TaNi (P4/nmm)
functional: HISS
theoretical band gap: 0.00 eV

InLa7 (Fm-3m)
functional: DFT (r2SCAN)
remark: without LO-TO splitting
highest zone-center phonon: 90 cm⁻¹

Mn2EuP2 (P-3m1)
functional: DFT-PBEsol
volume: 16.3 Å³ per atom

AlAgZr2 (P4/mmm)
functional: hybrid DFT (HSE06)
remark: without LO-TO splitting
highest zone-center phonon: 299 cm⁻¹

GaAl3N3Sb (Cm)
functional: r²SCAN+SOC
remark: doubtful
density of states within about 0.2 eV of the Fermi level: 0.344 states/eV per atom

SnCdAsSb (R3m), +3% uniaxial strain along [0001]
functional: DFT-PBEsol
lowest optical phonon at the zone centre (negative if imaginary): 37.74 cm⁻¹

Sn3Zn8GeO16 (Cm)
functional: rigid-ion Morse (force field)
elastic Debye temperature: 415.8 K

Cu3N (Pm-3m), +2.25% biaxial strain in the (001) plane
functional: DFT-PBEsol
volume: 13.8 Å³ per atom
experiment: unstrained Cu3N (Pm-3m): volume = 13.87 Å³/atom (diffraction)